Computed values

| Compound | Symmetry | Functional | Mean atomic volume [Å³/atom] | measured |
|---|---|---|---|---|
| Zn$_2$AuBaGe | I4mm | DFT-r2SCAN | 22.0 | - |
| Bi$_3$SbTe$_6$ | R3m | r²SCAN+D4 | 34.8 | - |
| Ni$_2$LiNaI$_2$O$_{12}$ | P2 | r²SCAN+U+rVV10 | 11.3 | - |
| GaSc$_2$As | Cmcm | DFT-r2SCAN | 20.4 | - |
| Zn$_2$GeSe$_4$ | I$\bar{4}$2m | DFT-r2SCAN | 24.5 | - |
| hexagonal manganese arsenide | - | DFT-r2SCAN | 17.4 | MnAs (Pnma): volume 16.73 Å³/atom (diffraction) |
| Al$_4$Ca | I4/mmm | r²SCAN+rVV10 | 20.9 | - |
| hafnium lead carbide (Hf$_2$PbC) | P6$_3$/mmc | DFT-r2SCAN | 17.9 | - |
| CeK$_2$O$_3$ | C2/m | DFT-r2SCAN | 17.5 | - |
| In$_3$CuCa$_2$ | P3m1 | DFT-r2SCAN | 25.0 | - |
| Cd$_2$Mg$_4$N | I4$_1$/amd | DFT-r2SCAN | 17.7 | - |
| aluminium telluride (Al$_2$Te$_3$) | Cc | DFT-r2SCAN | 32.6 | - |